Experimentally, K2InSi4O10(OH) (P21/m) has a volume of 13.51 Å³/atom (293 K, diffraction).
Task: estimate the r2SCAN result for monoclinic K2InSi4O10(OH) [P21/m].
Answer: mean atomic volume 13.6 Å^3/atom

Task: estimate the r2SCAN+rVV10 result for trigonal Rb6HgO2 [P-31m].
Answer: mean atomic volume 40.9 Å^3/atom

Task: estimate the r2SCAN result for monoclinic Sc2Mo4Zn3C3 [C2/c].
Answer: mean atomic volume 13.9 Å^3/atom

Task: estimate the r2SCAN result for monoclinic LaNi2B2 [C2/c].
Answer: mean atomic volume 13.1 Å^3/atom

Task: estimate the r2SCAN+U result for CaCoP4O12 [C2/c].
Answer: mean atomic volume 12.9 Å^3/atom

Task: estimate the r2SCAN result for ScMg2Au [F-43m].
Answer: mean atomic volume 19.1 Å^3/atom

Experiment gives FeCo (Pm-3m) a volume of 11.66 Å³/atom (diffraction).
Q: What does r2SCAN give for FeCo [Amm2]?
A: The mean atomic volume is 11.4 Å^3/atom.

Task: estimate the r2SCAN+rVV10 result for tetragonal La4Zn3Bi8 [I-42m].
Answer: mean atomic volume 29.1 Å^3/atom

Q: What does r2SCAN give for tetragonal ordered BaAu2Ge0.5Si1.5 [P-4m2]?
A: The mean atomic volume is 21.7 Å^3/atom.

Task: estimate the r2SCAN+rVV10 result for rhombohedral TlPbSeI [R3m].
Answer: mean atomic volume 34.7 Å^3/atom

Task: estimate the r2SCAN result for VRh2Pd [P4/mmm].
Answer: mean atomic volume 13.8 Å^3/atom

Task: estimate the r2SCAN result for orthorhombic FePd5Ga2 [Pbam].
Answer: mean atomic volume 14.4 Å^3/atom